Computed values

RaB<sub>2</sub>H<sub>6</sub> (space group R3m, No. 160) was studied in HSE06 hybrid DFT, where its calculated minimum vertical band gap equals 5.050 eV and its directional harmonic mean hole mass ⟨1/m<sub>h</sub>*⟩⁻¹ equals 1.204 m_0. As measured, Ga0.75Al0.25N (alloy, P63mc) has a band gap of 3.95 eV (film, 106 nm, 300 K, spectroscopic ellipsometry). Within revTPSS, ordered Ga<sub>0.75</sub>Al<sub>0.25</sub>N (space group R-3m, No. 166) is found to have a calculated minimum vertical band gap of 1.807 eV. Within DD-r2SCANH, BaMg<sub>2</sub>O<sub>3</sub> (space group Immm, No. 71) is found to have a calculated minimum vertical band gap of 6.123 eV. ordered Cd<sub>0.6</sub>Zn<sub>0.4</sub>S<sub>0.8</sub>Se<sub>0.2</sub> (space group R3m, No. 160) was studied in PBE0+SOC, where its calculated minimum vertical band gap equals 2.255 eV. Within DFT-LDA, InGa2Te2Se (space group Cm) is found to have a calculated minimum vertical band gap of 0.923 eV. Within HSE06 hybrid DFT, InGa<sub>5</sub>BAs<sub>7</sub> (space group R3m, No. 160) (-3% uniaxial strain along [0001]) is found to have a calculated minimum vertical band gap of 0.171 eV, an energy relative to the unstrained structure of 10.06 meV/atom and a uniaxial stress (tension positive) of -4.728 GPa. ordered In<sub>0.5</sub>Ga<sub>0.5</sub>S (space group Cm, No. 8) (on the lattice of InGaSe2) was studied in DFT-LDA, where its calculated minimum vertical band gap equals 1.454 eV. Ge2C (space group I-4m2) (on the lattice of Si2C) was studied in r2SCAN meta-GGA (remark: doubtful: the gap is so narrow that the bands may be crossed or inverted), where its calculated minimum vertical band gap equals 0.166 eV. Within r2SCAN0, SrLu<sub>2</sub>S<sub>2</sub>H<sub>4</sub> (space group I4/mmm, No. 139) (-0.5% uniaxial strain along [100]) is found to have a calculated minimum vertical band gap of 3.666 eV. Within r2SCAN0, Cd4ZnSTe4 (space group R3m) (-1% biaxial strain in the (11-20) plane) is found to have a calculated minimum vertical band gap of 2.074 eV, an energy relative to the unstrained structure of 1.579 meV/atom and an average in-plane stress (σ<sub>xx</sub> + σ<sub>yy</sub>)/2 (tensile > 0) of -0.803 GPa. ordered Cd<sub>0.25</sub>Hg<sub>0.5</sub>Mg<sub>0.25</sub>Te (space group I-4, No. 82) was studied in HSE06 hybrid DFT, where its calculated minimum vertical band gap equals 1.153 eV and its directional harmonic mean hole mass ⟨1/m<sub>h</sub>*⟩⁻¹ equals 0.198 m_0. Within evGW0@PBEsol, Al5AsSb4 (space group I-4) (at 0.5 GPa) is found to have a calculated minimum vertical band gap of 2.099 eV. Within HISS, Cu<sub>2</sub>ZnPbSe<sub>4</sub> (space group I-4, No. 82) (remark: doubtful) is found to have a calculated minimum vertical band gap of 0.553 eV. As measured, unstrained Nb2O5 (orthorhombic, Pbam) has a band gap of 3.5 eV. R-Nb<sub>2</sub>O<sub>5</sub> (-1% uniaxial strain along [001]) was studied in HSE06 hybrid DFT, where its calculated minimum vertical band gap equals 4.485 eV, its energy relative to the unstrained structure equals 0.875 meV/atom and its uniaxial stress (tension positive) equals -2.117 GPa. As measured, unstrained CdTe (sphalerite, F-43m) has a band gap of 1.5 eV (at Γ). sphalerite-type CdTe (+1.12% shear strain between [001] and [110]) was studied in PBEsol+D3(BJ), where its calculated minimum vertical band gap equals 0.752 eV. Cs<sub>2</sub>SrCl<sub>4</sub> (space group I4/mmm, No. 139) (on the lattice of Cs2CaCl4) was studied in PBEsol+D3, where its calculated minimum vertical band gap equals 5.323 eV. Within M06, ScInAl2N4 (space group P2/m) (+1% biaxial strain in the (001) plane) is found to have a calculated minimum vertical band gap of 3.868 eV. Within HISS+SOC, TaAsO5 (space group P4/nmm) is found to have a calculated minimum vertical band gap of 6.821 eV. Cd<sub>3</sub>Zn<sub>3</sub>S<sub>5</sub>Se (space group P3m1, No. 156) (on the lattice of Mg3Zn3S5Se) was studied in GGA-PBEsol, where its calculated minimum vertical band gap equals 1.297 eV. CsNa<sub>2</sub>Au<sub>3</sub>Br<sub>6</sub> (space group C2/m, No. 12) was studied in r2SCAN meta-GGA, where its calculated minimum vertical band gap equals 3.387 eV. Na<sub>2</sub>TlInCl<sub>4</sub> (space group P2/m, No. 10) (on the lattice of Na2TlInBr4) was studied in revM06, where its calculated minimum vertical band gap equals 5.443 eV. CaPdF<sub>6</sub> (space group Fm-3m, No. 225) (on the lattice of SrPdF6) was studied in EV93, where its calculated minimum vertical band gap equals 2.024 eV. Within r2SCAN+SOC, IrSF (space group P3m1, No. 156) is found to have a calculated minimum vertical band gap of 1.740 eV. Na<sub>2</sub>LiTaS<sub>4</sub> (space group P-42m, No. 111) (+1% uniaxial strain along [100]) was studied in GGA-PBEsol, where its calculated minimum vertical band gap equals 3.270 eV.